Computed values

At the HSE12s level, Pb$_2$SnS$_3$ (Immm, No. 71) (+1.5% biaxial strain parallel to (010), zero out-of-plane strain) shows a theoretical band gap of 0.39 eV.
At the HSE06 hybrid DFT level, Na$_2$AcYS$_4$ (P2/m, No. 10) (P = 1.5 GPa) shows a theoretical band gap of 3.34 eV.
According to evGW0@r²SCAN, YSc$_2$InN$_4$ (I4/mmm, No. 139) (remark: doubtful: the k-points may have missed a band edge, or a crossing of bands) has a theoretical band gap of 1.77 eV.
At the DD-PBE0 level, Y$_2$O$_3$ (P6$_3$/mmc, No. 194) shows a theoretical band gap of 5.82 eV. As measured, Y2O3 (Ia-3) has a band gap of 5.6 eV (approximate value).
At the rVV10 level, In$_2$ZrF$_6$ (P-3m1, No. 164) (-3.6% biaxial strain parallel to (0001), zero out-of-plane strain) shows a theoretical band gap of 3.32 eV.
At the r2SCAN meta-GGA level, RbNaZnS2 (C2/c) (+3.6% shear strain between [010] and [100]) shows a theoretical band gap of 2.89 eV.
At the evGW0@PBEsol level, InGaZnO4 (R3m) (at 5 GPa) shows a theoretical band gap of 3.44 eV. Experimentally, InGaZnO4 (R-3m) at ambient pressure has a band gap of 3.27 eV (powder, optical gap).
According to r2SCAN meta-GGA, RuSi (Cmcm, No. 63) has a theoretical band gap of 0.00 eV. As measured, RuSi (P213) has a band gap of 0.31 eV (activated resistivity).
At the GW (G0W0@HSE06) level, KAl$_2$BiO$_6$ (R3, No. 146) (P = 8 GPa) shows a theoretical band gap of 2.35 eV.
According to HSE06 hybrid DFT, GeSi$_7$ (Cmm2, No. 35) (fixed SnSi$_7$ cell) has a theoretical band gap of 0.58 eV.
At the r2SCAN meta-GGA level, Rb$_2$AgAlBr$_6$ (Fm-3m, No. 225) shows a theoretical band gap of 1.82 eV.
At the DFT (PBEsol) level, Sc$_3$HfTi$_2$P$_6$ (C2/m, No. 12) shows a theoretical band gap of 0.00 eV.
According to optB86b-vdW, BaSe$_3$ (P4/mbm, No. 127) has a theoretical band gap of 0.88 eV. In the lab, BaSe3 (P-421m) shows a band gap of 1.6 eV (powder, optical absorption edge).
At the HSE06 hybrid DFT level, Ba$_2$AuAl$_2$ (R-3m, No. 166) shows a theoretical band gap of 0.00 eV.
According to DD-RSH-CAM+SOC, Bi4SSe3Te2 (R3m) has a theoretical band gap of 0.20 eV.
According to HSE06 hybrid DFT, Rb$_2$Pd$_3$Se$_4$ (Fmmm, No. 69) (fixed Cs$_2$Pd$_3$Se$_4$ cell) has a theoretical band gap of 1.75 eV.
According to evGW@r²SCAN, Au$_2$SiS$_3$ (Cc, No. 9) (fixed Au$_2$GeS$_3$ cell) has a theoretical band gap of 1.98 eV.
According to PBE0, KNaLi$_2$Be$_4$Sb$_4$ (C2/m, No. 12) has a theoretical band gap of 1.87 eV.
At the TPSSh level, Rb$_2$Li$_2$SeTe (P4mm, No. 99) shows a theoretical band gap of 3.10 eV.
At the r²SCAN+SOC level, ZnPt$_5$ (C2/m, No. 12) shows a theoretical band gap of 0.00 eV.
According to DFT (PBEsol), Ba$_2$Ca$_2$Ag$_3$AuBi$_4$ (Cm, No. 8) has a theoretical band gap of 0.00 eV.
At the BLYP level, MgFeO$_2$ (P4/mmm, No. 123) shows a theoretical band gap of 0.00 eV.
According to HSE06 hybrid DFT, TlAlS$_2$ (I-4m2, No. 119) has a theoretical band gap of 2.30 eV.
According to DFT (PBEsol), Sr3CuAg2As3 (R32) has a theoretical band gap of 0.00 eV.
According to HSE12, TiP-type ZrAs (applied [11-20]–[0001] shear of +3.6%) has a theoretical band gap of 0.00 eV. In experiments on unstrained ZrAs (P63/mmc), the band gap is 0 eV (metallic, no gap).
According to HSE06 hybrid DFT, Mg$_2$STe (P3m1, No. 156) (+0.75% isotropic strain within the (0001) plane) has a theoretical band gap of 2.41 eV.
According to HSE06 hybrid DFT, Cs$_3$KAu$_2$AsP (Pm, No. 6) (-2% isotropic strain within the (001) plane) has a theoretical band gap of 1.36 eV.
At the evGW0@r²SCAN level, wolframite-type InVO4 (P2/c) shows a theoretical band gap of 3.43 eV.
At the rVV10 level, BiGaO$_3$ (R-3, No. 148) (remark: doubtful: it relaxed to a cell whose proportions differ from the given one's by over 8%) shows a theoretical band gap of 2.69 eV.
At the optB88-vdW level, Sr$_6$S$_5$Se (C2/m, No. 12) shows a theoretical band gap of 2.42 eV.
According to rev-vdW-DF2, InGeTe$_2$ (R-3m, No. 166) (+3% biaxial strain parallel to (0001), zero out-of-plane strain) has a theoretical band gap of 0.00 eV.
At the HLE17 level, CuNbO3 (C2/m) (+0.8% biaxial strain in the (001) plane) shows a theoretical band gap of 1.20 eV. In the lab, unstrained CuNbO3 (C2/m) shows a band gap of 2.0 eV (approximate value).